Benchmark for Zr6CCl14 (Cmce)

Volume: calculated: r2SCAN+rVV10 24.09 Å³/atom; r²SCAN 24.89 Å³/atom | measured: 24.31 Å³/atom (diffraction)